DFT results

With PET-OMAD-S (machine-learned potential), we obtain for Ge2N2O [Cmc2_1] a directionally averaged lattice thermal conductivity κL at 300 K of 32.24 W/(m·K) and a Tr(κL)/3 at 300 K with zero isotopic mass variance of 33.86 W/(m·K). With DFT-r2SCAN, we obtain for zinc blende indium monobismuthide a directionally averaged lattice thermal conductivity κL at 300 K of 8.300 W/(m·K) and a Tr(κL)/3 at 300 K with zero isotopic mass variance of 8.306 W/(m·K). Experiment gives InBi (P4/nmm) a thermal conductivity of 0.011 W/(cm K). Calculations on ScAl4N5 [I-4m2] (-2.25% uniaxial strain along [100]) with PET-MAD-S 1.6+D3(BJ) (machine-learned potential) yield a directionally averaged lattice thermal conductivity κL at 300 K of 109.9 W/(m·K), a κL (⊥ c, 300 K) of 141.6 W/(m·K) and a Tr(κL)/3 at 300 K with zero isotopic mass variance of 110.0 W/(m·K). Calculations on GaAlN2 [R-3m] (external pressure of 3 GPa) with DFT-r2SCAN (remark: doubtful) yield a directionally averaged lattice thermal conductivity κL at 300 K of 23.11 W/(m·K), a κL (⊥ c, 300 K) of 22.93 W/(m·K), a κL,c(300 K) of 23.47 W/(m·K) and a Tr(κL)/3 at 300 K with zero isotopic mass variance of 23.31 W/(m·K). Calculations on Ga2S2Se [I4_1md] with DFT-PBEsol yield a directionally averaged lattice thermal conductivity κL at 300 K of 2.861 W/(m·K), a κL (⊥ c, 300 K) of 2.921 W/(m·K), a κL,c(300 K) of 2.739 W/(m·K) and a Tr(κL)/3 at 300 K with zero isotopic mass variance of 2.892 W/(m·K). With rVV10, we obtain for 2H-tungsten(IV) selenide a directionally averaged lattice thermal conductivity κL at 300 K of 30.92 W/(m·K), a κL (⊥ c, 300 K) of 44.99 W/(m·K) and a Tr(κL)/3 at 300 K with zero isotopic mass variance of 33.05 W/(m·K). Experimentally, it has a thermal conductivity of 2 W/(m K) (along c, bulk) and a thermal conductivity of 40 W/(m K) (in the basal plane, 295 K, time-domain thermoreflectance). With DFT-r2SCAN, we obtain for LaYV2O8 [I-4m2] a directionally averaged lattice thermal conductivity κL at 300 K of 6.071 W/(m·K), a κL (⊥ c, 300 K) of 5.527 W/(m·K), a κL,c(300 K) of 7.158 W/(m·K) and a Tr(κL)/3 at 300 K with zero isotopic mass variance of 6.076 W/(m·K). Calculations on BSi2P [I-42d] (external pressure of 8 GPa) with PET-OMAD-S (machine-learned potential) yield a directionally averaged lattice thermal conductivity κL at 300 K of 125.5 W/(m·K), a κL (⊥ c, 300 K) of 128.2 W/(m·K), a κL,c(300 K) of 120.1 W/(m·K) and a Tr(κL)/3 at 300 K with zero isotopic mass variance of 134.8 W/(m·K). Calculations on aluminium arsenide with DFT-PBEsol yield a directionally averaged lattice thermal conductivity κL at 300 K of 73.53 W/(m·K) and a Tr(κL)/3 at 300 K with zero isotopic mass variance of 73.53 W/(m·K). As measured, it has a thermal conductivity of 91 W/(m K) (zincblende, 298 K). With PET-OMAD-S (machine-learned potential), we obtain for YIn3Cu4O8 [R-3m] a directionally averaged lattice thermal conductivity κL at 300 K of 7.069 W/(m·K), a κL (⊥ c, 300 K) of 5.905 W/(m·K), a κL,c(300 K) of 9.396 W/(m·K) and a Tr(κL)/3 at 300 K with zero isotopic mass variance of 7.131 W/(m·K). Calculations on Ga3BN3P [P3m1] with PET-OMAD-S (machine-learned potential) yield a directionally averaged lattice thermal conductivity κL at 300 K of 115.0 W/(m·K), a κL (⊥ c, 300 K) of 131.0 W/(m·K), a κL,c(300 K) of 82.82 W/(m·K) and a Tr(κL)/3 at 300 K with zero isotopic mass variance of 126.4 W/(m·K). With DFT-r2SCAN, we obtain for cubic aluminium nitride [F-43m] a directionally averaged lattice thermal conductivity κL at 300 K of 302.4 W/(m·K) and a Tr(κL)/3 at 300 K with zero isotopic mass variance of 303.0 W/(m·K). In experiments on AlN (wurtzite, P63mc), the thermal conductivity is 260 W/(m K). Calculations on MgCd3Se4 [P-43m] with DFT-r2SCAN yield a directionally averaged lattice thermal conductivity κL at 300 K of 5.921 W/(m·K) and a Tr(κL)/3 at 300 K with zero isotopic mass variance of 6.037 W/(m·K). With PET-OMat-S (machine-learned potential), we obtain for Mg2ZnO3 [Immm] (external pressure of 8 GPa) a directionally averaged lattice thermal conductivity κL at 300 K of 19.95 W/(m·K) and a Tr(κL)/3 at 300 K with zero isotopic mass variance of 20.54 W/(m·K). Calculations on zinc blende beryllium selenide (biaxial ε∥ = -1.5%, (001) plane) with PET-OMat-S (machine-learned potential) yield a directionally averaged lattice thermal conductivity κL at 300 K of 115.2 W/(m·K), a κL (⊥ c, 300 K) of 113.9 W/(m·K), a κL,c(300 K) of 117.8 W/(m·K) and a Tr(κL)/3 at 300 K with zero isotopic mass variance of 287.8 W/(m·K). With DFT-r2SCAN, we obtain for Rb2Li2SSe [P4mm] a directionally averaged lattice thermal conductivity κL at 300 K of 1.809 W/(m·K), a κL (⊥ c, 300 K) of 2.081 W/(m·K), a κL,c(300 K) of 1.265 W/(m·K) and a Tr(κL)/3 at 300 K with zero isotopic mass variance of 1.825 W/(m·K).